Calculated properties

We ran HSE06 on CuGa7Ti8O28 (P1) and found that its volume is 12.6 Å³ per atom.
We ran r2SCAN on KSn2Ge3 (Cmcm) and found that its volume is 27.8 Å³ per atom.
When a (100)-oriented surface of L10 PtCd is calculated with r2SCAN, the work function is 4.21 eV.
When a neutral missing Ni atom in Tc33Ni9Pd22 (P-6m2) is calculated with r2SCAN, the change of the net moment by a vacancy is 0.00 μB.
We ran r2SCAN on a (001)-oriented surface of HfTa2ON4 (Cmcm) and found that its surface energy is 1.28 J/m².
We ran r2SCAN on ZrPtGa (P-62m) and found that its net moment is 0.00 μB per atom.
We ran r2SCAN on sodium monophosphide (NaP) (P2_12_12_1) and found that its theoretical band gap is 1.22 eV.
We ran r2SCAN on a (111)-oriented surface of KAl3O5 (P2_12_12_1) and found that its surface energy is 1.25 J/m².
We ran HSE06 on marcasite-type ruthenium diphosphide and found that its theoretical least direct gap is 1.78 eV.
We ran r2SCAN on KNa2AuO2 (Ibam) and found that its volume is 16.4 Å³ per atom. As measured, KNa2AuO2 (Pnnm) has a volume of 18.71 Å³/atom (diffraction).
When Cs2Cu3Se4 (Fmmm) is calculated with r2SCAN, the shear modulus is 8 GPa and the Young's modulus is 21 GPa.
When Ca16AuTi15O48 (P1) is calculated with r2SCANh, the density is 4.26 g/cm³ and the energy above competing phases is 54 meV/atom.